We ran r2SCAN on MgB2C2 [Pnnm] and found that its magnetic moment is 0.00 μB per atom.

We ran r2SCAN+rVV10 on SnRbTe3 [P-1] and found that its V/N is 40.0 Å3/atom.

We ran Boltzmann equation in the hybrid HSE06 on 8H-ZnS and found that its relative weight of the Wigner coherence term in κ_lat at 300 K (BTE with the HSE06 hybrid functional) is 1.44 %, its max/min LTC anisotropy at 300 K (DFT-HSE06 + BTE) is 1.34, its min. principal κL (300 K, BTE, HSE06) is 23.70 W m⁻¹ K⁻¹, its HSE06 mean relative line width of the phonon modes at 300 K from the Peierls-Boltzmann equation is 1.92 % and its directionally averaged HSE06 κL at 300 K is 29.0 W m⁻¹ K⁻¹. When ZnS (phase not stated) is measured, the thermal conductivity is 27 W/(m K) (polycrystal, CVD, multispectral grade).

We ran r2SCAN on Hf2CAs [P63/mmc] and found that its V/N is 15.8 Å3/atom.

When tsumoite (BiTe) is calculated with r2SCAN+D4, the V/N is 35.3 Å3/atom. Measurements on BiTe (P-3m1) find a volume of 33.94 Å³/atom (diffraction).

When Ba2VO4 [P21/c] is calculated with r2SCAN, the density ρ is 5.35 g/cm^3, the energy above the lowest-energy combination of other phases is -7 meV atom⁻¹ and the cohesive energy Ec is 5.86 eV/atom.

When ZrSiTe [P4/nmm] is calculated with r2SCAN+D4, the K0 is 49 GPa. Experimentally, it has a bulk modulus of 40.9 GPa (single crystal, high-pressure single-crystal X-ray diffraction).

When SnCdLi2S4 [I-42m] is calculated with r2SCAN+rVV10, the V/N is 22.3 Å3/atom. In the lab, SnCdLi2S4 (Pmn21) shows a volume of 22.48 Å³/atom (296 K, diffraction).

We ran r2SCAN on Ho3VO6 [R-3] and found that its V/N is 13.3 Å3/atom.

When Ru3Ca2O8 [C2/m] is calculated with r2SCAN, the heat of formation is -1.84 eV/atom.

We ran Boltzmann equation in r2SCAN+rVV10, with Ge's mass set to 28.1 on HgCu2GeTe2Se2 [C2] (temperature: 300, mass of: Ge, mass: 28.1) (remark: without scattering by electrons) and found that its directionally averaged κL at 300 K from the r2SCAN phonon BTE with one element's mass altered is 1.80 W m⁻¹ K⁻¹, its maximum directional κL at 300 K from the r2SCAN phonon Boltzmann transport equation with one element's mass modified is 1.97 W m⁻¹ K⁻¹, its smallest principal component of the lattice thermal conductivity tensor at 300 K from the Boltzmann transport equation with r²SCAN and a modified mass for one element is 1.49 W m⁻¹ K⁻¹, its r2SCAN-BTE phonon thermal conductivity anisotropy factor (highest/lowest direction) at 300 K after changing the atomic mass of one element is 1.32, its κ_lat (avg., isotopically pure, 300 K, r2SCAN-BTE, mass of one element modified) is 1.81 W m⁻¹ K⁻¹ and its κL along a at 300 K (BTE, r2SCAN, one element's mass modified) is 1.68 W m⁻¹ K⁻¹.

When half-Heusler SnNiTi is calculated with HSE06 with spin-orbit coupling where it matters, at 300 K, the conduction-band DOS effective mass from HSE06 is 1.53 m0.

When NiTcTi2 [Fm-3m] is calculated with r2SCAN, the K0 is 189 GPa.

We ran r2SCAN, for the best-conducting or the mean polarisation on Ni3YSi2 [Imma] (remark: above a zero of ε1 at 1.44 eV that is too damped to count) and found that its Epl of the lowest plasmon mode (best-conducting or average polarization) is 17.48 eV.

We ran r2SCAN's bands fitted to HSE06's (with spin-orbit coupling) on ZnK2O2 [Ibam] and found that its band-gap energy of the bands employed, from HSE06 with spin-orbit coupling (SOC) is 3.62 eV.

When SrV2O5 [Pmmn] (gap: HSE06, wavelength: 319, thickness: 500) is calculated with r2SCAN+U with independent particles and HSE06's gap, where absorption reaches 1 per μm (remark: by direct transitions alone, 0.07 eV above the indirect gap), the photon energy at α = 1 × 10⁴ cm⁻¹ is 3.36 eV.

When CsPd2Sb [Pmmn] is calculated with r2SCAN+rVV10, the smallest eigenvalue of the plasma frequency tensor is 0.64 eV, the ratio of the second-largest to the largest principal plasma energy is 0.94, the planar-surface αs is 54 %, the T_vis (daylight, 10 nm thick film) is 57 %, the localised surface plasmon Q factor (−ε1/ε2) for 633 nm light is 0.00 and the optical reflectance for 633 nm light is 41 %.

We ran HSE06 on Al2Ag2TeS3 [C2] and found that its theoretical band gap is 2.60 eV.

When Y7Cu3Te12 [P1] is calculated with r2SCAN+rVV10, the K0 is 41 GPa.

We ran r2SCAN on Mn2CaP2 [P-3m1] and found that its density ρ is 3.63 g/cm^3, its energy above the lowest-energy combination of other phases is -145 meV atom⁻¹ and its cohesive energy Ec is 4.06 eV/atom.

When V2LuO6 [P-1] is calculated with r2SCAN+U, with HSE06's ε∞, the highest optical phonon frequency for q → 0 including the nonanalytic term is 947 cm⁻¹ and the highest principal index of refraction is 2.28.

When La3AsS2 [Immm] is calculated with r2SCAN, the r2SCAN resistivity of a square wire of width 8 nm at 300 K, including any spin-orbit correction is 32.3 μΩ·cm, the electron Drude lifetime τD at T = 300 K from r2SCAN, with spin–orbit correction if any is 12.1 fs, the r2SCAN Ziman electron-phonon resistivity at 77 K, SOC-corrected where applicable is 3.00 μΩ·cm, the ħω_p (r2SCAN, incl. any SOC correction) is 4.74 eV, the temperature coefficient of the phonon-limited resistivity at 300 K (r2SCAN, with any spin-orbit correction) is 0.358 % per K and the resistivity along the most resistive direction divided by that along the least resistive (r²SCAN, any spin-orbit correction included) is 1.08.

We ran HSE06 on perovskite ScHoO3 (remark: 4f levels left out) and found that its theoretical smallest direct gap is 6.40 eV and its theoretical electronic band gap Eg with SOC included is 6.38 eV. Experiment gives ScHoO3 (Pnma) an optical gap of 5.95 eV (extrapolated as a direct gap, at an unstated temperature, by spectroscopic ellipsometry, on a film) and a band gap of 5.95 eV (film, ellipsometry).

We ran r2SCAN on the (100) surface of AgGa5S8 [P-4] and found that its E_surf is 0.50 J/m2.

We ran r2SCAN+rVV10 on NbAs3O8 [Pc] and found that its heat of formation is -1.73 eV/atom.

When the (11-20) facet of stillwellite-type SrBPO5 is calculated with r2SCAN, the E_surf is 0.72 J/m2.

We ran r2SCAN, Reuss's bound at 300 K on W2TiSi6 [C222] and found that its Reuss bulk modulus KR at 300 K (r2SCAN) is 197.0 GPa.

We ran r2SCAN on Sc3Zr2Sb3 [P63/mcm] and found that its heat of formation is -0.92 eV/atom.

When InGeTe3 [R-3] is calculated with r2SCAN, the magnetic moment is 0.00 μB per atom.

We ran linear response in r2SCAN on NbZrC2 [R-3m] and found that its electron-phonon coupling constant λ is 0.64.

We ran Boltzmann equation in the hybrid HSE06 on ZnHfN2 [P3m1] and found that its relative weight of the Wigner coherence term in κ_lat at 300 K (BTE with the HSE06 hybrid functional) is 2.04 %, its max/min LTC anisotropy at 300 K (DFT-HSE06 + BTE) is 1.16, its κL along the lowest-κL direction (HSE06, 300 K) is 9.10 W m⁻¹ K⁻¹, its HSE06 mean relative line width of the phonon modes at 300 K from the Peierls-Boltzmann equation is 2.91 % and its direction-averaged lattice thermal conductivity κ_lat at 300 K from the HSE06 phonon BTE is 10.10 W m⁻¹ K⁻¹.

We ran phonons alone in r2SCAN, at 300 K on Nb3ZnC [Cmcm] and found that its electron λ_mfp (300 K, r2SCAN, any SOC correction applied) is 2.6 nm and its phonon-limited electrical resistivity at 300 K (r2SCAN, including any spin-orbit correction) is 63.89 μΩ·cm.